Calculated properties

r2SCAN+rVV10 run on hexagonal SrAs [P6_3/mmc, no. 194] finished: ΔE_f = -1.24 eV atom⁻¹
G0W0 from r2SCAN run on orthorhombic Cs2Se [Pnma, no. 62] finished: lowest direct r2SCAN+G0W0 bandgap = 3.78 eV, ΔE_g (direct minus fundamental, G0W0 from r²SCAN) = 0.00 eV
r²SCAN run on LiCaCl3 [C2/m], temperature: 300 finished: proportion of heat-carrying phonon scattering due to four-phonon interactions in an r2SCAN BTE calculation at 300 K = 22 %, κ-weighted median phonon MFP (r2SCAN, BTE, 300 K) = 8.8 nm
r2SCAN+rVV10, from the optical spectrum run on KMg2InP [P4/nmm] finished: ω_p,intra = 3.76 eV
PBE run on L12 FeNi3 finished: density = 8.65 g/cm³, ΔE vs. competing phases = -56 meV per atom, energy of cohesion = 4.89 eV atom⁻¹, DOS(E_F) = 0.80 per eV per atom
HSE06 run on tetragonal Tl2ReNCl4 [P4mm, no. 99] finished: calculated smallest valence-to-conduction band separation at the same k-point = 1.89 eV
r²SCAN run on Ba2ZrS4 [I4/mmm] finished: calculated Kane parameter E_p for the transition across the lowest direct bandgap = 0.25 eV, calculated absorption onset offset E_onset − E_g = 0.33 eV
r²SCAN run on SrGeTeO6 [P312] finished: electron effective mass for density of states calculations = 0.488 m0, electron effective mass in the lightest direction = 0.438 m0, heaviest principal electron mass = 0.658 m0, interband spacing to the next-higher band at the electron band edge = 2.92 eV, density of states effective mass of holes m_dh = 21.782 m0, effective hole mass m_h* along the direction of smallest mass = 6.41 m0
r2SCAN+rVV10 run on RbCdF3 [Pm-3m] finished: volume per atom = 16.9 A^3/atom
r²SCAN run on rhombohedral Mg3As2 [R-3c, no. 167] finished: net spin moment = 0.00 μB per atom
HSE06 run on orthorhombic CsCuO2 [Cmcm, no. 63] finished: ΔE_f = -0.94 eV atom⁻¹
r²SCAN run on cubic Zn(CN)2 [P-43m, no. 215] finished: net spin moment = 0.00 μB per atom
r²SCAN run on LiCl [P63mc] finished: TD-DFT optical penetration depth δ_p at λ = 30.4 nm = 498.6 nm, TD-DFT optical penetration depth δ_p at λ = 58.4 nm = 15.2 nm, R(30.4 nm) from TDDFT = 0.18 %, R(58.4 nm) from TDDFT = 5.9 %, attenuation length at λ = 30.4 nm normalized to its value at λ = 58.4 nm = 32.8
r²SCAN run on Cs2ZrTeI4 [P4mm] finished: volume per atom = 49.4 A^3/atom
r2SCAN+rVV10 run on cubic Cs2LiInCl6 [Fm-3m, no. 225] finished: calculated energy band gap = 3.53 eV
r²SCAN run on LiCaSb [Pnma] finished: density = 3.80 g/cm³, energy of cohesion = 3.18 eV atom⁻¹
r²SCAN run on La4Bi3Te [Pm-3m] finished: density = 7.50 g/cm³, ΔE vs. competing phases = 1 meV per atom, energy of cohesion = 4.57 eV atom⁻¹, DOS(E_F) = 0.30 per eV per atom
r2SCAN+rVV10 run on tetragonal Tl5Se2Br [I4/mcm, no. 140] finished: volume per atom = 30.0 A^3/atom
r²SCAN run on rhombohedral Sr4SnW2O12 [R-3, no. 148] finished: ΔE vs. competing phases = 12 meV per atom
perturbation theory (r2SCAN) run on tetragonal BaPbTi2O6 [P4mm, no. 99], temperature: 300, bands: hse06, carriers: holes, doping: 19 finished: high-frequency dielectric constant used as input to AMSET = 5.7
r2SCAN+U run on BaNiO2 [Cmcm] finished: volume per atom = 15.7 A^3/atom; vs lab value: volume 15.66 Å³/atom (diffraction)
DD-r2SCANH with spin-orbit coupling run on Sr2MgMoO6 [I4/m] finished: calculated energy band gap = 4.34 eV; vs lab value: band gap 2.7 eV (powder, diffuse reflectance)
PBE run on orthorhombic CaLa2Si [Pnma, no. 62] finished: net spin moment = 0.00 μB per atom
r²SCAN run on rhombohedral Sr4SnO6 [R-3c, no. 167] finished: calculated smallest valence-to-conduction band separation at the same k-point = 3.76 eV
G0W0 from HSE06 (with r2SCAN's spin-orbit coupling added) run on orthorhombic ZnBe2I4Br2 [Ibam, no. 72], start: HSE06 finished: spin-orbit-corrected minimum direct gap from HSE06-based G₀W₀ = 5.60 eV, difference between the lowest direct and fundamental band gaps (E_dir − E_g) from G₀W₀ on top of HSE06, including SOC = 0.00 eV
r2SCAN+rVV10 run on trigonal Sn2Sb2Te3Se2 [P-3m1, no. 164] finished: ΔE_f = -0.23 eV atom⁻¹
rev-vdW-DF2 run on orthorhombic Ra2SbTe2F3 [Aem2, no. 39] finished: net spin moment = 0.00 μB per atom
PBEsol run on Pd5Ga3 [Pbam] finished: direction-averaged CLTE (PBEsol, full QHA, T = 300 K) = 14.9 10⁻⁶/K, proportion of the expansion from γ > 0 modes offset by γ < 0 modes at 300 K in PBEsol = 0.0 %
r²SCAN run on Sc4RuCd5 [P4/m] finished: ΔE_f = -0.34 eV atom⁻¹
r²SCAN run on monoclinic CsGaSe2 [C2/c, no. 15] finished: electron effective mass in the lightest direction = 0.46 m0, heaviest principal electron mass = 7.66 m0, electron effective mass for density of states calculations = 1.92 m0, interband spacing to the next-higher band at the electron band edge = 0.90 eV, smallest splitting between the lowest and next conduction bands near the conduction band minimum = 0.44 eV, energy separation between the CBM and the opposite-spin conduction band edge = 0.00 eV
r2SCAN+D3 run on 1T-TiTe2 [P-3m1] finished: net spin moment = 0.00 μB per atom
r2SCAN+rVV10 with independent particles and G0W0's gap, where absorption reaches 1 per μm run on monoclinic ordered HfSn0.5Ge0.5Te3 [Cm, no. 8], gap: G0W0, wavelength: 1064, thickness: 500 (remark: by direct transitions alone, 0.22 eV above the indirect gap) finished: photon energy at which the absorption coefficient reaches 1 μm⁻¹ = 0.86 eV